{"compound": "rhombohedral Sb8Se3", "space_group": "R-3m, #166", "method": "r2SCAN+D4, with independent particles", "extinction coefficient κ of the film at a wavelength of 248 nm": 2.42, "n (film, λ = 248 nm)": 1.03}
{"compound": "orthorhombic RhBr3", "space_group": "Pnma, #62", "method": "Boltzmann equation in r2SCAN+U+rVV10", "off-diagonal share of the phonon thermal conductivity at room temperature in an r2SCAN+U BTE calculation [%]": 1.75, "r2SCAN+U BTE phonon thermal conductivity κph in the direction of poorest heat conduction at room temperature [W/(m K)]": 0.56, "r2SCAN+U Boltzmann-transport phonon thermal conductivity anisotropy factor (highest/lowest direction) at room temperature": 25.88, "mean fractional linewidth ⟨Γ/ω⟩ at room temperature from the r2SCAN+U phonon Boltzmann equation [%]": 1.10, "r2SCAN+U+rVV10 mean lattice thermal conductivity κl at room temperature [W/(m K)]": 5.19}
{"compound": "hexagonal Co4FePr", "space_group": "P-6m2, #187", "method": "DFT (r2SCAN)", "principal plasma energy ratio ħω_p,mid/ħω_p,max": 0.74, "solar absorptivity of a planar surface [%]": 36, "visible light transmittance of a film 10 nm thick [%]": 19, "−ε′/ε″ (633 nm)": 0.24, "optical reflectivity at a wavelength of 633 nm [%]": 62, "polarization-dependent reflectance difference (633 nm) [points]": 5}
{"compound": "orthorhombic Al5Ru6Nb", "space_group": "Immm, #71", "method": "DFT (r2SCAN)", "heat of formation [eV atom⁻¹]": -0.73}
{"compound": "tetragonal NbBO4", "space_group": "I4_1/amd, #141", "method": "r2SCAN+rVV10", "heat of formation [eV atom⁻¹]": -2.86}
{"compound": "orthorhombic InYS3", "space_group": "P2_12_12_1, #19", "method": "DFT (r2SCAN)", "magnetization M [Bohr magnetons per atom]": 0.00}
{"compound": "hexagonal Sn4Mn6YGe2", "space_group": "P6/mmm, #191", "experiment": "saturation moment per atom = 0.9846 μB (hexagonal, Ge on 2c, single crystal, 1.8 K, DC magnetization)", "method": "DFT (r2SCAN)", "magnetization M [Bohr magnetons per atom]": 0.00}
{"compound": "triclinic Hf3Lu4O12", "space_group": "P-1, #2", "method": "DFT (r2SCAN)", "magnetization M [Bohr magnetons per atom]": 0.00}
{"compound": "Ge", "experiment": "density = 5.32 g/cm³ (α), cohesive energy = 377 kJ/mol (atomisation enthalpy)", "method": "DFT (r2SCAN)", "mass density [g/cm3]": 5.28, "E_compound − E_competing phases [meV atom⁻¹]": 1, "E_coh [eV atom⁻¹]": 3.88}
{"compound": "γ-CuTi-type AgZr", "method": "phonons alone in r2SCAN, at 300 K", "electron mean free path λ at room temperature (r2SCAN, with any SOC correction) [nm]": 8.7, "ρph(300 K) from r2SCAN with any SOC correction [uOhm cm]": 16.09}
{"compound": "orthorhombic CsBr3", "space_group": "Pnma, #62", "method": "DFT (r2SCAN)", "mass density [g/cm3]": 3.83, "E_compound − E_competing phases [meV atom⁻¹]": -21, "E_coh [eV atom⁻¹]": 2.27}
{"compound": "orthorhombic AuSr2N", "space_group": "Cmcm, #63", "method": "DFT (r2SCAN)", "bulk modulus [GPa]": 52}
{"compound": "orthorhombic ZnNdCsTe3", "space_group": "Cmcm, #63", "method": "DFT (r2SCAN)", "λ (r2SCAN, 0.05 holes/atom)": 0.201, "logarithmic average frequency of the Eliashberg function α²F(ω) from r2SCAN with 0.05 doped holes per atom [meV]": 6.3, "superconducting critical temperature Tc at a hole doping of 0.05 per atom (anisotropic theory, r2SCAN) [K]": 0.0, "r2SCAN superconducting transition temperature at a doping of 0.05 holes per atom [K]": 0.0}
{"compound": "tetragonal TiScO(110) surface", "space_group": "P4/nmm, #129", "method": "DFT (r2SCAN)", "vacuum work function [eV]": 2.94}
{"compound": "orthorhombic GaTiGe", "space_group": "Cmcm, #63", "method": "r2SCAN+rVV10, for the best-conducting or the mean polarisation", "remark": "above a zero of ε1 at 1.30 eV that is too damped to count", "lowest plasmon energy for the most conductive or the average polarisation [eV]": 17.23}
{"compound": "antifluorite K2Te", "system": "wavelength: 850, thickness: 1500, diameter: 20, bias: 2, gap: HSE06, bands: hse06", "method": "a photodiode's simulation (drift-diffusion, with HSE06's gap and carriers and r2SCAN+rVV10's spectrum)", "remark": "for evenly absorbed light, since the calculation absorbs none", "photodetector bandwidth [GHz]": 0.04, "saturation current density J_sat [A/cm²]": 3.9}
{"compound": "PbAl2Te4", "space_group": "P4/nbm", "system": "(110) surface", "method": "r2SCAN+rVV10", "surface energy σ [J/m²]": 0.27}
{"compound": "α-S", "space_group": "Fddd", "experiment": "band gap = 2.6 eV (300 K)", "method": "HSE06+D3", "calculated band gap [eV]": 3.08}
{"compound": "orthorhombic AgNd4LiO8", "space_group": "Cmmm, #65", "method": "DFT (r2SCAN)", "mass density [g/cm3]": 6.97, "E_compound − E_competing phases [meV atom⁻¹]": -12}
{"compound": "tetragonal Zr2SiAs3", "space_group": "P-4m2, #115", "method": "r2SCAN, intrinsic part, bands filled at 300 K", "remark": "two meshes differ by 13", "collinear spin Hall conductivity from r2SCAN with spins parallel to the spin current [ħ/e S/cm]": 4}
{"compound": "CrB-type AlHf", "method": "r2SCAN, from the Fermi surface", "average Drude plasma frequency [eV]": 4.83}
{"compound": "triclinic V4O7", "space_group": "P-1, #2", "method": "r2SCAN+U with the gap of HSE06, with independent particles", "extinction coefficient κ of the film at a wavelength of 365 nm": 0.72, "n (film, λ = 365 nm)": 1.91}
{"compound": "BaSi2B2O8", "space_group": "Pnma", "method": "hybrid DFT (HSE06)", "HSE06 BTE mean free path Λ50 at 50% thermal conductivity accumulation at room temperature [nm]": 30.5, "4ph share of the total scattering rate of heat-carrying phonons at room temperature (HSE06 phonon BTE) [%]": 7.3}
{"compound": "Mg2ScCr3Se8", "space_group": "R-3m", "method": "DFT (r2SCAN)", "cell volume per atom [Å^3/atom]": 22.7}
{"compound": "cubic spinel Cr2CdO4", "method": "DFT (r2SCAN)", "bulk modulus [GPa]": 186}
{"compound": "orthorhombic Sc3SiSe2", "space_group": "Immm, #71", "method": "DFT (r2SCAN)", "heat of formation [eV atom⁻¹]": -1.54}
{"compound": "LaTi4N6", "space_group": "Cmcm", "method": "DFT (r2SCAN)", "ωp,min over all directions [eV]": 1.42, "plasma frequency maximized over polarization directions [eV]": 3.73, "intraband plasma frequency for a-axis polarisation [eV]": 3.73, "Drude plasma frequency for E ∥ b [eV]": 1.69, "ωp,c [eV]": 1.42, "rms Fermi velocity [10⁵ m/s]": 3.35}
{"compound": "chalcopyrite MgSiAs2", "method": "DFT (r2SCAN)", "mass density [g/cm3]": 3.60, "E_compound − E_competing phases [meV atom⁻¹]": -21, "E_coh [eV atom⁻¹]": 3.45}
{"compound": "Hf2TiO6", "space_group": "C2/c", "method": "DFT (r2SCAN)", "mass density [g/cm3]": 8.50, "E_compound − E_competing phases [meV atom⁻¹]": 52, "E_coh [eV atom⁻¹]": 7.42}
{"compound": "chalcopyrite ZnGeAs2", "space_group": "I-42d, #122", "experiment": "band gap = 1.16 eV (chalcopyrite)", "method": "hybrid DFT (HSE06)", "calculated band gap [eV]": 1.04}
{"compound": "cubic AlRhSc2", "space_group": "Fm-3m, #225", "system": "spin-orbit: if heavy", "method": "DFT (r2SCAN)", "logarithmic average phonon frequency ω_log in r2SCAN, including any spin-orbit correction [meV]": 13.0, "clean-limit London penetration depth (r2SCAN, with any spin-orbit correction) [nm]": 55, "r2SCAN superconducting coherence length in the clean limit, including any spin-orbit correction [nm]": 4697, "λ⟨ω²⟩ [meV²]": 121}
{"compound": "Lu3Sc", "space_group": "P63/mmc", "method": "DFT (r2SCAN)", "mass density [g/cm3]": 8.39, "E_compound − E_competing phases [meV atom⁻¹]": 9, "E_coh [eV atom⁻¹]": 4.25, "density of states at the Fermi energy [per eV per atom]": 0.82}